| compound | space group | case | functional | remark | volume [Å3/atom] | experimental value |
|---|---|---|---|---|---|---|
| PbSc2SnO6 | R3 | - | MACE-MPA-0 (machine-learned potential) | - | 13.5 | - |
| thortveitite-type Sc2Ge2O7 | C2/m | -1.5% biaxial strain in the (100) plane | MS1 | - | 12.5 | - |
| trigonal Lu2C | P-3m1, trigonal | - | r²SCAN | - | 20.8 | - |
| tetragonal Cu7Ag | P4/mmm, tetragonal | - | HSE12 | - | 12.8 | - |
| tetragonal In3CuAs2S2 | P-4m2, tetragonal | - | GGA-PBEsol | - | 24.3 | - |
| tetragonal RuMo | P4/nmm, tetragonal | - | r²SCAN | - | 15.0 | - |
| C38-type AlMnGe | - | -2% (110) biaxial strain | r²SCAN | - | 14.4 | unstrained AlMnGe (P4/nmm): volume = 15.15 Å³/atom (diffraction) |
| hexagonal Al2Rh3Ba | P6/mmm, hexagonal | - | r2SCAN+SOC | - | 18.3 | - |
| trigonal In4P2NSb | P3m1, trigonal | - | PET-OMat-S (machine-learned potential) | - | 25.8 | - |
| cubic MnFe7 | Im-3m, cubic | - | HSE | - | 12.9 | - |
| cubic NbInO4 | F-43m, cubic | - | GGA-PBEsol | - | 29.3 | NbInO4 (P2/c): volume = 11.96 Å³/atom (diffraction) |
| cubic AlCu2Ni | F-43m, cubic | - | HSE12s | - | 11.9 | - |
| cubic SrNaSb | F-43m, cubic | - | GGA-PBEsol | - | 36.0 | - |
| tetragonal InPd7 | I4/mmm, tetragonal | - | HSE | - | 15.4 | - |
| trigonal Bi2STeCl2 | P3m1, trigonal | - | PET-MAD-S 1.6+D3(BJ) (machine-learned potential) | - | 30.3 | - |
| tetragonal Zn2Ag4Y | I4/mmm, tetragonal | - | GGA-PBEsol | - | 17.6 | - |
| tetragonal AlIr2MnY | I-4m2, tetragonal | - | MACE-MPA-0 (machine-learned potential) | not the ground state | 18.0 | - |
| Be4Te3O | P-43m | - | GGA-PBEsol | - | 17.3 | - |
| tetragonal MgBaAsBr | P4/nmm, tetragonal | +1% (110) biaxial strain | HSE | - | 29.9 | - |
| tetragonal Al2Ru3Si | P4/mmm, tetragonal | - | BEEF-vdW | - | 13.2 | - |
| hexagonal AlNaAsH | P63mc, hexagonal | at 6 GPa | r²SCAN | - | 16.3 | - |
| rock-salt MgSe | Fm-3m | +1.2% uniaxial strain along [001] | GGA-PBEsol | - | 20.3 | - |
| K2CaCl4 | C2/m | - | r2SCAN+D3(BJ) | - | 27.7 | - |
| rhombohedral HgMg3Se2Te2 | R3m, rhombohedral | - | HSE | - | 30.4 | - |